Computed values

Li [Im-3m] / PBEsol+SOC / cell volume per atom: 20.5 Å3/atom [observed: volume 21.61 Å³/atom (293 K, diffraction)]
Li3Sb [P4/mmm] / DFT-r2SCAN / electronic DOS in a window of about ±0.2 eV centered on the Fermi energy: 0.449 states/eV per atom / average electron speed at the Fermi level: 5.444 10⁵ m/s
CaF2 [Pmc21] / GW (G0W0 from PBE) / calculated Eg^dir: 10.59 eV [observed: CaF2 (Fm-3m): smallest direct gap 12.1 eV (far-UV reflectance)]
NaSbSe2 [R-3m], at the lattice parameters of NaAsSe2 / DFT-PBEsol / stiffness matrix element C33: 83.55 GPa / stiffness matrix element C44: 39.71 GPa / Voigt-Reuss-Hill Poisson ratio ν_VRH: 0.301 / vL (polycrystal): 4.353 km s⁻¹ / transverse elastic wave velocity in the polycrystal: 2.321 km s⁻¹ / elastic-constant Debye temperature TD: 272.9 K
YScO3 [P63/mmc] / DFT-PBEsol / cell volume per atom: 13.3 Å3/atom
PtSe2, free-standing 2D crystal, biaxial strain ε∥ = +4.8% / revPBE / ionization energy: 5.66 eV
ordered Ge0.25Si0.75O2 [C2], (100) plane strained biaxially by -2.4% / MACE-MPA-0 (machine-learned potential) / strain energy: 2.309 meV per atom / mean in-plane stress σ∥ (positive = tensile): -1.000 GPa
Cu5Pt3Ni2 [P2/m] / MACE-MPA-0 (machine-learned potential) / modulus of rigidity (Hill average): 59.41 GPa / polycrystalline Young's modulus (Hill): 159.3 GPa / Voigt-Reuss-Hill Poisson ratio ν_VRH: 0.340 / vL (polycrystal): 4.342 km s⁻¹ / transverse elastic wave velocity in the polycrystal: 2.135 km s⁻¹ / elastic-constant Debye temperature TD: 303.6 K
AlSb [Pa-3] / r²SCAN+D3(BJ) / Voigt-Reuss-Hill Poisson ratio ν_VRH: 0.230 / empirically estimated Vickers hardness: 5.670 GPa / vL (polycrystal): 4.802 km s⁻¹ / transverse elastic wave velocity in the polycrystal: 2.844 km s⁻¹ / elastic-constant Debye temperature TD: 314.2 K [observed: AlSb (F-43m): Poisson's ratio 0.268 (isotropic average of measured elastic constants), Knoop hardness 4 GPa, longitudinal speed of sound 4.85 km/s (298 K), transverse speed of sound 2.84 km/s; AlSb (zincblende, F-43m): Debye temperature 292 K (300 K)]
HfZrSn2O8 [Pmmm] / DFT (LDA) (remark: doubtful: it includes the strain energy of another functional's geometry) / enthalpy of formation: -2.96 eV atom⁻¹
B2 RuTi [Pm-3m] / LDA+SOC / electronic DOS in a window of about ±0.2 eV centered on the Fermi energy: 0.262 states/eV per atom / average electron speed at the Fermi level: 7.094 10⁵ m/s
monoclinic ZrO2 [P21/c], (010) plane strained biaxially by -0.5% / DFT-PBE / cell volume per atom: 12.0 Å3/atom [observed: unstrained ZrO2 (P21/c): volume 11.73 Å³/atom (298 K, diffraction)]
ZrSiO4 [P-421m], at 2.5 GPa / PBE0@PBE / calculated Eg^dir: 5.510 eV
In2CdSnO4 [P4mm] / optB88-vdW (remark: doubtful: it includes the strain energy of another functional's geometry) / enthalpy of formation: -1.12 eV atom⁻¹
tetragonal SrC2 [I4/mmm], +3% uniaxial strain along [001] / DFT-PBE / average Poisson strain: -0.439 %
rutile SnO2 [P42/mnm], (001) plane strained biaxially by -1% / SevenNet-l3i5 (machine-learned potential) (remark: without LO-TO splitting) / highest phonon wavenumber at q = 0 (without LO–TO splitting): 740 cm-1 [observed: unstrained SnO2 (rutile, P42/mnm): highest zone-centre phonon 776 cm⁻¹ (single crystal, B2g, Raman)]